Simulation summary

With r2SCAN+U+rVV10, we obtain for MgTiTeCl<sub>3</sub> (#156) a D<sub>calc</sub> of 3.48 g/cm3 and a formation energy ΔE<sub>cp</sub> relative to the most competing phases of 59 meV/atom.
Calculations on Nb<sub>3</sub>GeN (#63) with DFT (r2SCAN) yield a magnetic moment of 0.00 Bohr magnetons per atom.
Calculations on CsBaAlF<sub>6</sub> (#216) with hybrid DFT (HSE06) yield a magnetic moment of 0.00 Bohr magnetons per atom.
Calculations on YCoGa<sub>4</sub> (#51) with DFT (r2SCAN) yield a cell volume per atom of 16.6 A^3/atom.
With DFT (r2SCAN), we obtain for KLa<sub>4</sub>BiSe<sub>8</sub> (#82) a cell volume per atom of 27.5 A^3/atom.
Calculations on Li5Ca2Pu3N7 (R3m) with DFT (r2SCAN) yield a formation energy per atom of -1.09 eV/atom.
Calculations on Na2HfF6 (P-62m) with DFT (r2SCAN) yield a formation energy per atom of -3.64 eV/atom.
With r2SCAN+rVV10, we obtain for TlMnCrO<sub>4</sub> (#59) a bulk elastic modulus of 94 GPa.
Calculations on PtF4 (Fdd2) with r2SCAN+rVV10 yield a formation energy per atom of -1.46 eV/atom. As measured, it has a formation enthalpy of -681.2 kJ/mol (at 298 K, by solution calorimetry).
Calculations on CsAlGe3O8 (#164) with r2SCAN+rVV10 yield a D<sub>calc</sub> of 4.17 g/cm3, a formation energy ΔE<sub>cp</sub> relative to the most competing phases of 74 meV/atom and an E<sub>coh</sub> per atom of 5.20 eV/atom.
With DFT (r2SCAN), we obtain for HoMn<sub>3</sub>N<sub>3</sub> (#8) a formation energy per atom of -0.87 eV/atom.
With DFT (r2SCAN), we obtain for TiVO<sub>4</sub> (#29) (remark: the magnetic order is undecided) a magnetic moment of 0.17 Bohr magnetons per atom.
Calculations on SrV2O6 (Cmce) with r2SCAN+rVV10 yield a bulk elastic modulus of 22 GPa.
Calculations on K<sub>2</sub>Ni<sub>3</sub>S<sub>4</sub> (#70) with hybrid DFT (HSE06) yield a calculated smallest direct gap of 2.44 eV.
Calculations on TlCaF<sub>3</sub> (#161) with hybrid DFT (HSE06) yield a calculated band gap of 5.71 eV.
With DFT (PBE), we obtain for SmPd2Al3 (#191) a formation energy per atom of -0.85 eV/atom.